DFT results

formula & symmetry & case & theory & remark & result & measured \\
\hline
tetragonal indium bismuth vanadium oxide (InBiV2O8) & I-4m2 & - & DD-r2SCANH & - & calculated band gap 3.95 eV & - \\
Ta3NbPd8 & C2/m & - & r²SCAN & - & mass per unit volume 13.23 g/cm3; mean distance to the closest neighbouring atom 2.770 angstrom; a 9.432 angstrom; b-axis lattice constant 8.434 angstrom; lattice parameter c 4.807 angstrom; interaxial angle β in the conventional cell 102.6 degrees & - \\
LaScPd2Ga2 & P-3m1 & - & GGA-PBEsol & - & density of states N(E) averaged over approximately EF ± 0.2 eV 0.663 states/eV per atom; arithmetic mean of the Voigt and Reuss shear moduli 20.39 GPa; VRH-averaged elastic modulus E 57.10 GPa; single-crystal elastic constant C11 182.0 GPa; single-crystal elastic constant C12 101.3 GPa; single-crystal elastic constant C13 59.27 GPa & - \\
rhombohedral calcium lanthanum tantalum oxide (Ca2LaTaO6) & R-3 & under biaxial strain of +0.8% in the (0001) plane & vdW-DF-cx & - & calculated smallest valence-to-conduction band gap at the same k-point 3.907 eV & - \\
orthorhombic hafnium germanate & Cmmm & - & MACE-MPA-0 (machine-learned potential) & - & heat of formation -2.68 eV per atom & - \\
monoclinic La3Y3Bi3TeSe2 & Cm & - & rVV10 & doubtful: it includes the strain energy of another functional's geometry & LaYBiTe–LaYBiSe mixing energy (R3m endmembers as reference) 7.125 meV per atom & - \\
tetragonal francium lead chloride (Fr2PbCl4) & I4/mmm & - & HISS & - & electron effective mass m* 0.33 m_e & - \\
orthorhombic bismuth trifluoride & Cmcm & - & r2SCAN+D3(BJ) & doubtful: two programs disagree under rVV10 & volume per atom 13.4 Å³ per atom & BiF3 (Fm-3m): volume 12.09 Å³/atom (295 K, diffraction) \\
CaScLi2Ga2 & P-3m1 & on the lattice of CaScCu2Ga2 & HSE & without LO-TO splitting & ω_max(Γ) 468 cm^-1 & - \\
tetragonal Ti-Co-Pt compound TiCo2Pt & P4/mmm & under biaxial strain of -2.25% in the (001) plane & r²SCAN & doubtful & ε⊥ (normal to the (001) plane) 2.545 % & - \\
tetragonal indium tin sulfide (In2SnS) & I-42d & under biaxial strain of +0.75% in the (001) plane & GGA-PBEsol & without LO-TO splitting & ω_max(Γ) 225 cm^-1 & - \\
orthorhombic potassium sodium hafnium telluride (K2Na2HfTe4) & C222 & - & MS0 & - & heat of formation -0.98 eV per atom & - \\
hexagonal-diamond germanium & P63/mmc & uniaxial strain ε = -1.5% along [1-100] & HSE & - & calculated band gap 0.33 eV & - \\
orthorhombic strontium stannate & Imma & sheared by +2.25% between the [001] and [100] axes & PET-OMAD-S+D3(BJ) (machine-learned potential) & - & strain energy 1.101 meV per atom; shear stress 1.301 GPa & - \\
cubic copper gold nitride (Cu3AuN) & Pm-3m & - & optB88-vdW & - & density of states N(E) averaged over approximately EF ± 0.2 eV 0.464 states/eV per atom; arithmetic mean of the Voigt and Reuss shear moduli 43.11 GPa; VRH-averaged elastic modulus E 118.1 GPa; single-crystal elastic constant C11 217.6 GPa; single-crystal elastic constant C12 118.6 GPa; single-crystal elastic constant C44 39.29 GPa & - \\
Y3Au2In & P4/mmm & +1% biaxial strain in the (100) plane & HSE & - & volume per atom 24.8 Å³ per atom & - \\
hexagonal rubidium gold iodide (RbAuI2) & P63/mmc & - & r²SCAN & without LO-TO splitting & ω_max(Γ) 205 cm^-1 & - \\
orthorhombic Pd-Pt-Ag compound PdPt5Ag2 & Immm & - & PET-MAD-S 1.6 (machine-learned potential) & - & volume per atom 15.7 Å³ per atom & - \\
monoclinic arsenic triselenide & C2/m & uniaxial strain ε = -0.5% along [010] & PBEsol+D3(BJ) & - & volume per atom 21.7 Å³ per atom & unstrained As2Se3 (C2/m): volume 23.13 Å³/atom (diffraction) \\
monoclinic potassium thallium fluoride (KTl3F4) & Pm & - & HISS+SOC & - & calculated band gap 3.98 eV & - \\
tetragonal YAsTe & P4/nmm & at p = 3 GPa & r²SCAN & without LO-TO splitting & ω_max(Γ) 198 cm^-1 & - \\
tetragonal rubidium sodium cadmium selenide (RbNaCdSe2) & I-4m2 & - & PET-OMat-S (machine-learned potential) & - & heat of formation -0.94 eV per atom & - \\
tetragonal Rb2K2OBr2 & I4/mmm & - & r²SCAN & - & heat of formation -1.71 eV per atom & - \\
YAgF4 & P4/mmm & on the lattice of LaAgF4 & GGA-PBEsol & - & E_onset (α = 10 μm⁻¹) 5.309 eV; optical reflectivity at a wavelength of 589 nm 6.361 %; real part of the complex refractive index at 589 nm 1.675; k at 589 nm 0.000; real part of the complex refractive index at 193 nm 1.925; k at 193 nm 0.326 & - \\
CuTaAl6 & P4/mmm & - & vdW-DF-cx & doubtful: it includes the strain energy of another functional's geometry & heat of formation -0.10 eV per atom & - \\
monoclinic Zr-Pd compound Zr2Pd & C2/m & - & r²SCAN & - & density of states N(E) averaged over approximately EF ± 0.4 eV 0.667 states/eV per atom; largest normal-mode wavenumber at the simulation cell's Brillouin-zone center 228.7 cm^-1 & - \\
rhombohedral ordered In0.4Al0.6As0.6P0.4 & R3m & - & GGA-PBEsol & without LO-TO splitting & ω_max(Γ) 441 cm^-1 & - \\
RuAl2 & I4/mmm & - & DFT-LDA & doubtful: it includes the strain energy of another functional's geometry & heat of formation -0.68 eV per atom & - \\
CsK2ScP2O8 & P-3m1 & +2.4% uniaxial strain along [11-20] & DFT-LDA & - & calculated band gap 3.94 eV & - \\
orthorhombic Mg4MnSe2Te3 & Imm2 & - & HISS & not the ground state & calculated band gap 2.86 eV & - \\
trigonal B4N2PAs & P3m1 & at p = 12 GPa & WC & - & density of states N(E) averaged over approximately EF ± 0.2 eV 0.074 states/eV per atom & - \\
rhombohedral magnesium zinc oxide (Mg2Zn5O7) & R3m & - & r²SCAN & - & frequency of the lowest Γ-point optical mode (negative values denote imaginary frequencies) 46.70 cm^-1; directionally averaged lattice thermal conductivity κL at 300 K 31.11 W m-1 K-1; 300 K lattice thermal conductivity (LTC) transverse to the c axis 35.19 W m-1 K-1; lattice thermal conductivity κL along c at 300 K 22.96 W m-1 K-1; direction-averaged lattice contribution to the thermal conductivity at 300 K with every element isotopically pure 33.77 W m-1 K-1 & - \\